Simulation summary

* GeSnSTe (P4/mmm), external pressure of 2 GPa: SCAN theoretical band gap 0.0 eV
* β-dialuminium titanium pentaoxide, +2% uniaxial strain parallel to [001]: rigid-ion Morse (force field) (remark: doubtful: it relaxed to a cell whose proportions differ from the given one's by over 8%) energy relative to the unstrained cell 2.009 meV/atom, uniaxial stress, positive in tension 3.060 GPa
* Ga3AlN3As (Pm): DFT (r2SCAN) density of states within about 0.2 eV of the Fermi level 0.039 states/eV per atom
* Zr2Ti2Si3GeTe4 (Fmm2): rev-vdW-DF2 (remark: doubtful) density of states within about 0.4 eV of the Fermi level 0.258 states/eV per atom
* MoCo₃Si₄ (R3), biaxially strained by +3% in the (10-10) plane: MACE-MPA-0 (machine-learned potential) energy relative to the unstrained cell 23.05 meV/atom, mean in-plane stress, positive in tension 9.895 GPa
* Y2V2O7 (Fd-3m): DFT (r2SCAN) lattice constant a 10.00 Å, density 5.202 g/cm³, mean distance to the nearest neighbour 1.993 Å, shortest distance from Y to its first shell of neighbours 2.165 Å, longest distance from Y to its first shell of neighbours 2.165 Å [expt.: a = 10.014 Å (X-ray diffraction)]
* Mo2FeTe4 (P-1): DFT (PBEsol) lowest optical phonon at the zone centre (negative if imaginary) 69.80 cm⁻¹
* NbWMoSe6 (P3m1): DFT (r2SCAN) density of states within about 0.2 eV of the Fermi level 0.305 states/eV per atom
* Nb₇Co (Pm-3): MACE-MPA-0 (machine-learned potential) longitudinal speed of sound in a polycrystal 5.126 km/s, transverse speed of sound in a polycrystal 2.197 km/s, elastic Debye temperature 284.5 K
* Pt₃AgGa₂ (P4/mmm): DFT (PBEsol) formation energy -0.4 eV per atom
* TaMnIr6 (P4/mmm), spins up-up-down: DFT (r2SCAN) (remark: doubtful) energy relative to the parallel start 54.26 meV per Mn atom
* C₅₆H₆₂Ge₂ (P-1): rVV10 volume 9 Å³ per atom